Crystal  Symmetry  Theory  Remark  Volume [Å^3/atom]  expt.
tetragonal Mn8Co  I4/mmm  MEAM (force field)  not the ground state  12.2  -
BaLa2Ru6Sb6  Fmmm  PBEsol  doubtful: it relaxed to a cell whose proportions differ from the given one's by over 8%  22.0  -
monoclinic Pt3TaTeSe7  Pm  r²SCAN+D3(BJ)  -  22.7  -
hexagonal SrAgIn  P-62m  r²SCAN  -  27.2  -
trigonal AcScTeO6  P312  MACE-MPA-0 (machine-learned potential)  -  15.1  -
monoclinic Cs2PbGe2Te4  C2/m  PBEsol  -  35.7  -
CaYIr2Ga  Imm2  PBEsol  -  19.7  -
BaAu3Tl3  Pmmn  HISS  -  26.0  -
orthorhombic ZrRu  Cmcm  HSE06  -  17.4  ZrRu (Pm-3m): volume = 17.16 Å³/atom (diffraction)
Ti2HfIr2CoAl2  P-4m2  PET-OMat-S (machine-learned potential)  doubtful: it relaxed to a cell whose proportions differ from the given one's by over 8%  15.2  -
half-Heusler HfRhAs  -  PET-MAD-S 1.6 (machine-learned potential)  -  18.5  -
InGa2Al3Sb6  R3  r²SCAN  -  30.2  -
Sn3Ge5S2Se4Te2  I4mm  PET-OMat-S (machine-learned potential)  -  26.4  -
HfSi2C3  Imm2  r²SCAN  -  12.0  -
tetragonal AgAuSn2Sb2  P-4m2  PBEsol  -  25.5  -
Y3AuZn2Al2Ga  Amm2  BEEF-vdW  -  20.6  -
ZrMo2B4  Immm  PBEsol  -  10.1  -
tetragonal Hf2IrCo2  P4/mbm  r²SCAN  -  15.0  -
Rb4K4Ag4AsP3  Cm  HSE06  -  30.7  -
rhombohedral Ba8Ir4Cu3Au  R3m  PET-OMat-S (machine-learned potential)  -  37.0  -
TaRh2Al  I4/mmm  r²SCAN  -  14.8  -
triclinic ordered KInI2.5Br0.5  P1  HISS+SOC  -  43.7  -
monoclinic Bi4Sb2Se9  C2/m  HSE06+D3  -  29.2  -
CaNi2In2  C2/m  r²SCAN  -  20.0  -